Computed values

According to PBE0@PBE, Si2CO6 (space group C2) has a theoretical direct band gap of 9.417 eV.
According to PBE+D3(BJ), KCuH3 (space group I4/mcm) (remark: without LO-TO splitting) has a highest-frequency Γ mode without LO–TO splitting of 1533 cm^-1.
According to PBE, half-Heusler ScAuSn (space group F-43m) (+3% uniaxial strain along [001]) (remark: doubtful: the gap is so narrow that the bands may be crossed or inverted) has a theoretical band gap of 0.06 eV.
At the EAM (force field) level, tetragonal Ta1 W6 (space group I4/mmm) (+1.5% biaxial strain in the (001) plane) shows a ΔE vs. the undeformed cell of 11.06 meV per atom and an average in-plane stress (tensile positive) of 7.234 GPa.
According to PBEsol, zinc-blende SnGe (at 4 GPa) has a density of electronic states g(E) within roughly 0.2 eV on either side of the Fermi level of 0.022 states/eV per atom.
According to MACE-MPA-0 (machine-learned potential), TiW3Al2C2 (space group P-3m1) (P-3m1 order with 0% unlike pairs) has an E − E(P3m1 ordering) of 32.00 meV per atom.
At the r²SCAN+rVV10 level, 2H-MoTe2 (space group P6_3/mmc) (at 1.5 GPa) shows a hole conductivity effective mass (directional harmonic mean) of 1.296 m0.
According to AM05, cubic Ti (space group Fm-3m) (at 2 GPa) has a density of electronic states g(E) within roughly 0.2 eV on either side of the Fermi level of 1.689 states/eV per atom and a mean Fermi velocity ⟨vF⟩ of 3.440 10⁵ m/s.
According to r²SCAN+SOC, trigonal Ga5 N8 Sc3 (space group P3m1) has a hole conductivity effective mass (directional harmonic mean) of 0.696 m0.
When LaS (Fm-3m) is measured, the volume is 25.08 Å³/atom (diffraction). At the PW91 level, B1 LaS shows a V/N of 25.4 Å³ per atom.
According to PBE, ScInN2 (space group Cmmm) (remark: doubtful) has a CBM effective mass of 0.54 m0.
Experimentally, unstrained Ba2 O6 Ti1 Zr1 (alloy, Pm-3m) has a band gap of 3.3 eV (diffuse reflectance). At the HSE03 level, cubic Ba2 O6 Ti1 Zr1 (space group Fm-3m) (+2% biaxial strain in the (001) plane, other dimensions held) shows a theoretical band gap of 3.50 eV.
At the PBE+D3(BJ) level, hexagonal Al4 N3 P1 (space group P-6m2) shows an enthalpy of formation of -0.09 eV/atom.
At the PET-OMat-S (machine-learned potential) level, Ni4SiGe3 (space group Cm) (-1.6% uniaxial strain along [100]) shows a V/N of 13.2 Å³ per atom.
According to PBE, zinc-blende AlAs (+4.5% shear strain between [110] and [001]) has a ΔE vs. the undeformed cell of 7.728 meV per atom and a shear stress of 2.331 GPa.
According to PBEsol, SnPb8Si (space group Cm) has an enthalpy of formation of 0.33 eV/atom.
At the HSE06@PBE level, monoclinic Ge2 N4 Si1 (space group Cc) (-1.2% biaxial strain in the (001) plane) shows a theoretical band gap of 4.31 eV.
According to revTPSS, cubic Mg3 O4 Zn1 (space group Pm-3m) (remark: doubtful: it includes the strain energy of another functional's geometry) has an energy relative to the P3m1 phase of -108.0 meV per atom.
At the r²SCAN level, Cd5S2SeTe2 (space group R3m) (-2.25% uniaxial strain along [0001], other dimensions held) shows a ΔE vs. the undeformed cell of 3.788 meV per atom and a uniaxial stress (tension positive) of -1.825 GPa.
According to GLLB-SC, Mg4Hf2SiGeN8 (space group P1) has a CBM effective mass of 0.34 m0.
At the MS2 level, orthorhombic Ge1 O4 Si1 (space group Pmn2_1) (remark: doubtful: it includes the strain energy of another functional's geometry) shows an enthalpy of formation of -2.31 eV/atom.
Experiment gives ZnO (P63mc) a shear modulus of 43 GPa (wurtzite, Voigt average from measured single-crystal stiffnesses), a Young's modulus of 127 GPa (ceramic, 298 K, extrapolated to zero porosity), a C11 of 209.7 GPa (single crystal, 300 K), a C12 of 117.7 GPa (hexagonal), a C13 of 104 GPa (zincite, single crystal, 298 K) and a C33 of 210.9 GPa (zincite, single crystal, 298 K). According to PET-OMat-S (machine-learned potential), wurtzite ZnO has a G_Hill of 43.58 GPa, a VRH Young's modulus of 117.0 GPa, a C11 of 180.7 GPa, a C12 of 96.84 GPa, a C13 of 89.96 GPa and a C33 of 198.6 GPa.
At the r²SCAN level, SbBa3 (space group Fm-3m) (remark: doubtful) shows a mean nearest-neighbour (NN) spacing of 3.761 angstrom, a lattice constant a of 8.686 angstrom and an average Ba-site bond length (8 nearest neighbors) of 3.761 angstrom.
According to PBEsol, rhombohedral C1 N4 Ti5 (space group R-3m) has a lattice constant a of 2.987 angstrom, a unit-cell parameter c of 36.55 angstrom, a density of 5.423 g/cc, a mean nearest-neighbour (NN) spacing of 2.106 angstrom, a shortest center-to-vertex distance in the N coordination polyhedron of 2.102 angstrom and a longest N–neighbour distance in the first coordination sphere of 2.133 angstrom.
According to PET-OMAD-S (machine-learned potential), BaSrHf2O6 (space group P4/mmm) (+2.4% uniaxial strain along [001], other dimensions held) has a ΔE vs. the undeformed cell of 7.835 meV per atom and a uniaxial stress (tension positive) of 7.149 GPa.
At the PBE level, tetragonal Cu1 H2 Li1 (space group I-42d) shows an enthalpy of formation of -0.19 eV/atom.
According to PBEsol+D3, Cd2SSe (space group P-4m2) (+1% uniaxial strain along [100]) has a V/N of 26.1 Å³ per atom.
According to PBEsol, orthorhombic Al2 In2 P1 Sb3 (space group Pmm2) has a lattice constant a of 4.375 angstrom, a lattice constant b of 8.699 angstrom, a unit-cell parameter c of 6.157 angstrom, a density of 4.818 g/cc and a mean nearest-neighbour (NN) spacing of 2.578 angstrom.
At the PBE+D3(BJ) level, monoclinic Pt1 Se4 Sn1 (space group C2/m) (+2.4% biaxial strain in the (100) plane) shows a V/N of 22.9 Å³ per atom.
At the r²SCAN level, Sn4SSe2Te (space group Pmmm) shows a V/N of 27.6 Å³ per atom.
At the r²SCAN level, monoclinic Ag2 Cu3 In1 Sn2 (space group Pm) (+2% biaxial strain in the (100) plane, other dimensions held) shows a mean nearest-neighbour (NN) spacing of 2.671 angstrom, a shortest center-to-vertex distance in the Cu coordination polyhedron of 2.528 angstrom and a longest Cu–neighbour distance in the first coordination sphere of 3.010 angstrom.
According to PBE, Ni2GeSi (space group Pmc21) (+2.4% biaxial strain in the (001) plane) has a theoretical band gap of 0.00 eV.